DFT results

GW (G0W0@PBEsol) gives rock-salt lithium chloride a computed E_gap of 9.0 eV. In experiments on LiCl (Fm-3m), the band gap is 9.4 eV.